DFT results

tin(II) sulfide, two-dimensional (2D) nanosheet, +3.2% uniaxial strain along the shortest lattice vector, other dimensions fixed
functional: DFT (LDA)
remark: without LO-TO splitting
highest phonon wavenumber at q = 0 (without LO–TO splitting): 303 cm-1

rock salt silver monofluoride [No. 225]
functional: PBE+D3(BJ)
remark: doubtful; without LO-TO splitting
highest phonon wavenumber at q = 0 (without LO–TO splitting): 198 cm-1
measured: zone-centre TO phonon 5.1 THz (NaCl structure)

AgCu5Sn2 [Pm]
functional: PET-MAD-S 1.6 (machine-learned potential)
remark: without LO-TO splitting
highest phonon wavenumber at q = 0 (without LO–TO splitting): 201 cm-1

triclinic AsP$_{2}$Sb [No. 1], +6.75% [010]/[100] shear strain
functional: MACE-MPA-0+D3(BJ) (machine-learned potential)
remark: without LO-TO splitting
highest phonon wavenumber at q = 0 (without LO–TO splitting): 276 cm-1

Sn3N4 [I-43d]
functional: revPBE+D3(BJ)
remark: without LO-TO splitting
highest phonon wavenumber at q = 0 (without LO–TO splitting): 656 cm-1

rutile titania, +5.4% [110]/[001] shear strain
functional: rigid-ion Morse (force field)
remark: without LO-TO splitting
highest phonon wavenumber at q = 0 (without LO–TO splitting): 888 cm-1
measured: unstrained TiO2 (rutile, P42/mnm): highest zone-centre phonon 826 cm⁻¹ (Raman-active B2g mode)

rhombohedral Al$_{5}$As$_{2}$PSb$_{2}$ [No. 160]
functional: PET-MAD-S 1.6 (machine-learned potential)
remark: without LO-TO splitting
highest phonon wavenumber at q = 0 (without LO–TO splitting): 423 cm-1

CaF2-type cobalt disilicide, pressurized to 10 GPa
functional: DFT (LDA)
remark: without LO-TO splitting
highest phonon wavenumber at q = 0 (without LO–TO splitting): 379 cm-1

hexagonal Ga$_{2}$Mo [No. 194]
functional: PET-MAD-S 1.6 (machine-learned potential)
remark: without LO-TO splitting
highest phonon wavenumber at q = 0 (without LO–TO splitting): 366 cm-1

wurtzite gallium(III) phosphide [No. 186], (0001) plane strained biaxially by +3%, remaining dimensions unchanged
functional: DFT-PBE
remark: without LO-TO splitting
highest phonon wavenumber at q = 0 (without LO–TO splitting): 338 cm-1
measured: unstrained GaP (zinc blende, F-43m): highest zone-centre phonon 367 cm⁻¹ (Raman spectroscopy)

Y2CH2 [I-4m2]
functional: DFT-r2SCAN
remark: without LO-TO splitting
highest phonon wavenumber at q = 0 (without LO–TO splitting): 1528 cm-1

trigonal Cd$_{2}$HgS$_{3}$ [No. 156], biaxially strained by +2% in the (0001) plane
functional: Stillinger-Weber (force field)
remark: without LO-TO splitting
highest phonon wavenumber at q = 0 (without LO–TO splitting): 366 cm-1

TiSi3Ge4 [P-43m]
functional: PET-OMat-S (machine-learned potential)
remark: without LO-TO splitting
highest phonon wavenumber at q = 0 (without LO–TO splitting): 354 cm-1

orthorhombic CoCuSn$_{8}$ [No. 21]
functional: MACE-MPA-0 (machine-learned potential)
remark: without LO-TO splitting
highest phonon wavenumber at q = 0 (without LO–TO splitting): 176 cm-1

Ga2O3 [R3m], on the lattice of Al2O3
functional: PET-OMat-S+D3(BJ) (machine-learned potential)
remark: without LO-TO splitting
highest phonon wavenumber at q = 0 (without LO–TO splitting): 875 cm-1
measured: unstrained Ga2O3 (monoclinic beta, C2/m): highest zone-centre phonon 766.9 cm⁻¹ (single crystal, 293 K, polarized micro-Raman)

BaAl2ZrO6 [R32]
functional: rigid-ion Morse (force field)
remark: without LO-TO splitting
highest phonon wavenumber at q = 0 (without LO–TO splitting): 866 cm-1

tetragonal Ru$_{2}$TaTi [No. 123]
functional: DFT-PBEsol
remark: without LO-TO splitting
highest phonon wavenumber at q = 0 (without LO–TO splitting): 279 cm-1

cubic Ba$_{2}$O$_{6}$PbSn [No. 225]
functional: MACE-MPA-0 (machine-learned potential)
remark: without LO-TO splitting
highest phonon wavenumber at q = 0 (without LO–TO splitting): 671 cm-1

monoclinic AlAs$_{4}$Ga$_{3}$ [No. 8], biaxially strained by +0.5% in the (001) plane
functional: GFN1-xTB (tight binding)
remark: without LO-TO splitting
highest phonon wavenumber at q = 0 (without LO–TO splitting): 319 cm-1

tetragonal Ga$_{8}$Hf [No. 139]
functional: PET-OMAD-S (machine-learned potential)
remark: without LO-TO splitting
highest phonon wavenumber at q = 0 (without LO–TO splitting): 157 cm-1

wurtzite indium(III) antimonide, +3.6% strain applied along the [11$\bar{2}$0] axis
functional: revPBE
remark: without LO-TO splitting
highest phonon wavenumber at q = 0 (without LO–TO splitting): 158 cm-1
measured: unstrained InSb (F-43m): highest zone-centre phonon 179.5 cm⁻¹ (300 K, THz-TDS and far-FTIR reflectivity)

trigonal Ga$_{4}$S$_{2}$SeTe [No. 156], biaxially strained by -3% in the (0001) plane
functional: PET-MAD-S 1.6+D3(BJ) (machine-learned potential)
remark: without LO-TO splitting
highest phonon wavenumber at q = 0 (without LO–TO splitting): 356 cm-1

tetragonal TiVZn$_{6}$ [No. 123]
functional: PET-MAD-S 1.6 (machine-learned potential)
remark: without LO-TO splitting
highest phonon wavenumber at q = 0 (without LO–TO splitting): 277 cm-1

trigonal SSeZn$_{2}$ [No. 156], pressurized to 3 GPa
functional: DFT-PBE
remark: without LO-TO splitting
highest phonon wavenumber at q = 0 (without LO–TO splitting): 333 cm-1

tetragonal FeZr$_{2}$ [No. 140]
functional: DFT-PBEsol
remark: without LO-TO splitting
highest phonon wavenumber at q = 0 (without LO–TO splitting): 254 cm-1

FeSi-type ruthenium monosilicide, biaxially strained by +1% in the (001) plane
functional: PET-MAD-S 1.6 (machine-learned potential)
remark: without LO-TO splitting
highest phonon wavenumber at q = 0 (without LO–TO splitting): 401 cm-1

rock-salt InN [Fm-3m]
functional: DFT-r2SCAN
remark: without LO-TO splitting
highest phonon wavenumber at q = 0 (without LO–TO splitting): 284 cm-1
measured: InN (F-43m): highest zone-centre phonon 457 cm⁻¹ (film, Raman scattering)

HfTiS4 [I41/amd]
functional: DFT-PBEsol
remark: without LO-TO splitting
highest phonon wavenumber at q = 0 (without LO–TO splitting): 492 cm-1

WMoSi4 [Cmmm]
functional: DFT-PBEsol
remark: without LO-TO splitting
highest phonon wavenumber at q = 0 (without LO–TO splitting): 449 cm-1

GeBiSbTe₄ [I4̄m2, tetragonal]
functional: MACE-MPA-0 (machine-learned potential)
remark: without LO-TO splitting
highest phonon wavenumber at q = 0 (without LO–TO splitting): 113 cm-1

Co6AgNi [P-6m2]
functional: EAM (force field)
remark: without LO-TO splitting
highest phonon wavenumber at q = 0 (without LO–TO splitting): 294 cm-1

monoclinic Co$_{3}$NiTe$_{4}$ [No. 10]
functional: MACE-MPA-0 (machine-learned potential)
remark: without LO-TO splitting
highest phonon wavenumber at q = 0 (without LO–TO splitting): 219 cm-1